DFT results

Zr3CoSi3 (#63) / DFT-r2SCAN / bulk resistivity at room temperature 25.2 μΩ·cm
ZnInSbTe (Pmn21) / DFT-HSE06 / calculated bandgap 1.06 eV
KMg2V4Si8O24(001) surface (#3) / DFT-r2SCAN / ionization potential (IP) 2.75 eV
PdSn2 (Cmce), (210) surface / DFT-r2SCAN / surface energy γ 0.66 J/m^2
Ti2O3 (#15) / r2SCAN+U / V/N 10.8 Å3/atom [measured: Ti2O3 (R-3c): volume 10.53 Å³/atom (diffraction)]
SrTeSe3 (P212121) / DFT-HSE06 / calculated direct gap Eg^dir 1.55 eV
MgBeSi2P4 (#82) / DFT-r2SCAN / magnetic moment per atom 0.00 μ_B/atom
Sc7W3O20 (#65) / r2SCAN+U / magnetic moment per atom 0.00 μ_B/atom
AsTe2 (#12) / r2SCAN+D4 / crystallographic density Dx 6.00 g/cm³ / decomposition energy (negative if stable) 71 meV per atom / total DOS at the Fermi energy 0.18 per eV per atom
LiInSeS (#33), P_S / r2SCAN+rVV10, against HSE06's band edges / donor depth below Ec 2.01 eV / EA − EV of the dopant 1.42 eV / energy separation between the deepest defect level and the nearest band edge 1.42 eV
cubic Lu2Ge2O7 / r2SCAN, of the electrons alone, at long wavelengths / birefringence 0.000 / real part of the refractive index 2.027
AlHf6Ge13O38(AsO4) (P1) / DFT-r2SCAN / crystallographic density Dx 5.37 g/cm³ / decomposition energy (negative if stable) 78 meV per atom / energy of cohesion 5.74 eV/atom
BeAl2O4 (Fd-3m), (311) surface / DFT-r2SCAN (remark: may be polar) / surface energy γ 2.00 J/m^2
ordered Mg0.25Zn0.75S (#215) / DFT-HSE06 / calculated bandgap 3.58 eV [measured: Mg0.25Zn0.75S (alloy, P63mc): band gap 3.95 eV (film, 300 K, optical transmission)]
MnNi2Al3 (#164) / DFT-r2SCAN / magnetic moment per atom 0.00 μ_B/atom
Ir3Si5 (#14) / DFT-r2SCAN / elongation of the crystal's equilibrium form 1.01 / flatness of the equilibrium crystal shape 1.05 / area fraction of the dominant facet family in the Wulff shape 17 % / average surface energy γ_avg of the Wulff particle 1.79 J/m^2 / nanoparticle formation energy (size 5 nm) -0.454 eV/atom / Wulff shape sphericity Ψ 0.93
Na3SbS4(011) surface (#5) / DFT (LDA) / surface energy γ 0.31 J/m^2
Sr5In (#14) / DFT-r2SCAN / formation energy -0.21 eV/atom
Zr2Ta3C3N (P3m1) / DFT-r2SCAN / formation energy -1.07 eV/atom
Sn2Se3 (#166) / r2SCAN+rVV10 / rigidity modulus 16 GPa / Young modulus 41 GPa
CaCu5-type ThNi5(11-20) surface / DFT-r2SCAN / surface energy γ 2.17 J/m^2
Bi2MgS4 (#12) / DFT-HSE06 / calculated direct gap Eg^dir 2.62 eV / crystallographic density Dx 5.09 g/cm³ / decomposition energy (negative if stable) -10 meV per atom
Pt5Cu2Si (Pbam), (201) surface / DFT-r2SCAN / surface energy γ 1.56 J/m^2
orthorhombic BaZn2As2 / DFT-r2SCAN / V/N 23.3 Å3/atom [measured: volume 23.19 Å³/atom (diffraction)]
LBO (LiB3O5) (#33) / DFT-HSE06 / calculated direct gap Eg^dir 8.35 eV [measured: optical gap 8.0 eV (single crystal, absorption edge at 155 nm)]
Pb2MoTe2F26 (#2) / r2SCAN+rVV10 / V/N 15.9 Å3/atom
La4O (#156) / DFT-r2SCAN / V/N 30.0 Å3/atom
LiRe2Al5 (P4/mmm) / DFT-r2SCAN / bulk modulus B0 140 GPa
PON (#24) / DFT-r2SCAN / crystallographic density Dx 2.73 g/cm³ / decomposition energy (negative if stable) -57 meV per atom / energy of cohesion 4.94 eV/atom
Fe5O6 (P1) / r2SCAN+U+rVV10 / rigidity modulus 43 GPa / Young modulus 116 GPa
Hf8Tl2Al2N5 (#164) / DFT-r2SCAN / formation energy -1.21 eV/atom
Zn13VO14 (#143) / DFT-r2SCAN / formation energy -1.66 eV/atom